Formula, Symmetry, Case, Theory, Remark, Result, measured
HfZr3S6Se2, R-3m, on the lattice of TiZr3S6Se2, r2SCANh, -, calculated E_g^dir 0.792 eV, -
orthorhombic MgTe2Zn, "Pmn21, #31", "uniaxially strained by +3% along [100], zero transverse strain", r2SCAN, -, calculated E_g^dir 2.112 eV, -
monoclinic MgO10P2V2, "C2/m, #12", -, r2SCAN, -, V/N 11.6 A^3/atom, -
monoclinic Co2Cu2O6Te, "C2/m, #12", -, r2SCAN, -, electronic DOS in a window of about ±0.4 eV centered on the Fermi energy 0.385 states/eV per atom; spin polarization near E_F -80.97 %; maximum site-projected spin moment 2.515 μ_B, -
monoclinic C2H4N2O2, "P21/c, #14", -, r2SCAN+D3(BJ), -, average electron effective mass 1.26 m_e, -
rhombohedral Mn2Ni3, "R-3m, #166", -, PET-OMat-S (machine-learned potential), without LO-TO splitting, top zone-centre optical mode 286 cm^-1, -
Sc3CoIn, P63/mmc, -2.4% uniaxial strain along [1-100], PBEsol+DMFT, -, largest long-lived d-shell local moment in the paramagnetic state 0.057 μ_B; instantaneous d-shell moment (maximum over sites) 1.366 μ_B; quasiparticle mass enhancement 1/Z 1.023, -
rhombohedral Mg2Se2Te5Zn5, "R3m, #160", fixed Mg2Cd5Se2Te5 cell, PBEsol, -, calculated E_g^dir 0.376 eV, -
tetragonal HZO, "P4/nmm, #129", -, PBEsol, -, average electron effective mass 0.85 m_e, -
W2Pt2AlCu, P21/m, -2% biaxial strain in the (001) plane, BLYP, -, electronic DOS in a window of about ±0.4 eV centered on the Fermi energy 0.493 states/eV per atom, -
tetragonal magnesium fluoride, -, +2% (110) biaxial strain, QSGW, -, calculated energy band gap 13.53 eV, unstrained MgF2 (P42/mnm): band gap = 12.4 eV (reflectance)
hcp lutetium, -, +1.5% strain applied along the [11-20] axis, vdW-DF2, -, calculated energy band gap 0.00 eV, "unstrained Lu (P63/mmc): band gap = 0 eV (a metal, no gap)"
rhombohedral Cd3MgSe5Sn, "R3m, #160", -, r2SCAN, -, calculated energy band gap 0.00 eV, -
antiperovskite AlNTi3, -, +1.5% (111) biaxial strain, vdW-DF2, -, calculated energy band gap 0.00 eV, -
tetragonal AgB2CuSe4, "I-4, #82", -, r2SCAN, -, formation energy -0.13 eV/atom, -
tetragonal Fe3Si2W, "P4/mmm, #123", under an applied pressure of 12 GPa, HSE06, -, electronic DOS in a window of about ±0.2 eV centered on the Fermi energy 0.222 states/eV per atom, -